Simulation summary

## ordered In$_{0.5}$Ga$_{0.5}$P$_{0.5}$As$_{0.5}$ (space group No. 160)
DFT (PBEsol) results
elastic Debye temperature θ$_{D}$: 309.7 K

## B2 MgAu (space group Pm-3m)
DFT (LDA) results
elastic Debye temperature θ$_{D}$: 256.0 K

## Ge1 Pb1 Se1 Te1 (space group No. 160)
DFT (PBEsol) results
elastic Debye temperature θ$_{D}$: 212.6 K

## Cd1 Hg1 Mg1 S3 (space group No. 156)
DFT (PBEsol) results
elastic Debye temperature θ$_{D}$: 214.6 K

## Ca1 Pb1 Te2 (space group No. 123)
DFT (PBEsol) results
elastic Debye temperature θ$_{D}$: 199.1 K

## ordered Ta$_{0.5}$Nb$_{0.5}$C (space group No. 164)
DFT (PBEsol) results
elastic Debye temperature θ$_{D}$: 581.4 K

## AlB2-type yttrium diboride (space group No. 191)
DFT (PBEsol) results
elastic Debye temperature θ$_{D}$: 796.4 K

## Al2AsP (space group R-3m)
DFT (PBEsol) results
elastic Debye temperature θ$_{D}$: 459.1 K

## Ag1 Cl4 Rb3 (space group No. 221)
DFT (PBEsol) results
elastic Debye temperature θ$_{D}$: 174.7 K

## TaMoN (space group R3m)
DFT (r2SCAN) results
elastic Debye temperature θ$_{D}$: 306.1 K

## Al1 As1 B1 N1 (space group No. 160), (0001) in-plane biaxial strain of -1%
DFT (PBEsol) results
elastic Debye temperature θ$_{D}$: 704.6 K

## B1 Lu1 Se3 (space group No. 167)
DFT (PBEsol) results
elastic Debye temperature θ$_{D}$: 235.1 K

## TiWN (space group P3m1)
DFT (PBEsol) results
elastic Debye temperature θ$_{D}$: 513.0 K

## Cl3 F1 K4 (space group No. 221)
DFT (PBEsol) results
elastic Debye temperature θ$_{D}$: 251.9 K

## BeZn2S3 (space group P3m1)
DFT (PBEsol) results
elastic Debye temperature θ$_{D}$: 419.7 K

## B1 In1 N2 (space group No. 115)
PET-OMAD-S (machine-learned potential) results
elastic Debye temperature θ$_{D}$: 662.5 K

## ordered Sn$_{0.25}$Si$_{0.75}$ (space group No. 156)
DFT (PBEsol) results
elastic Debye temperature θ$_{D}$: 389.4 K

## BaAlGe (space group P-6m2)
DFT (PBEsol) results
elastic Debye temperature θ$_{D}$: 300.3 K

## ε-ZrH2 (space group I4/mmm)
DFT (PBEsol) results
elastic Debye temperature θ$_{D}$: 398.7 K

## beta-tin silicon
DFT (PBEsol) results
elastic Debye temperature θ$_{D}$: 564.0 K
lab value: Si (cubic, Fd-3m): Debye temperature = 645 K (single crystal)

## In1 N3 Sc1 Y1 (space group No. 107)
DFT (PBEsol) results
elastic Debye temperature θ$_{D}$: 592.6 K

## Be1 Cd1 S1 Se1 (space group No. 156)
optB86b-vdW results
elastic Debye temperature θ$_{D}$: 275.3 K

## AlB2-type vanadium diboride, under 15 GPa pressure
DFT (PBE) results
elastic Debye temperature θ$_{D}$: 1202 K
lab value: VB2 (P6/mmm) at ambient pressure: Debye temperature = 880 K

## C1 Ti1 Zr1 (space group No. 160)
DFT (PBEsol) results
elastic Debye temperature θ$_{D}$: 505.8 K

## Cl1 F1 Li2 (space group No. 123)
DFT (PBEsol) results
elastic Debye temperature θ$_{D}$: 515.5 K

## cadmium sulfide (space group No. 36)
DFT (PBEsol) results
elastic Debye temperature θ$_{D}$: 216.5 K
lab value: CdS (wurtzite, P63mc): Debye temperature = 219 K (0 K)

## Al3 Pb1 (space group No. 221)
EAM (force field) results
elastic Debye temperature θ$_{D}$: 139.5 K

## tetragonal perovskite lead titanate, (001) in-plane biaxial strain of +1.6%
DFT (PBEsol) results
elastic Debye temperature θ$_{D}$: 348.2 K
lab value: unstrained PbTiO3 (P4mm): Debye temperature = 337 K (polycrystal, calorimetric, specific heat)

## ScPb3Se4 (space group Pm-3m)
DFT (PBE) results
elastic Debye temperature θ$_{D}$: 191.5 K

## Be1 Mg1 Se2 (space group No. 156)
DFT (PBEsol) results
elastic Debye temperature θ$_{D}$: 300.1 K

## MoPdSi2 (space group P4/mmm)
DFT (PBEsol) results
elastic Debye temperature θ$_{D}$: 299.2 K

## Cd2 S3 Zn1 (space group No. 44)
DFT (PBEsol) results
elastic Debye temperature θ$_{D}$: 254.6 K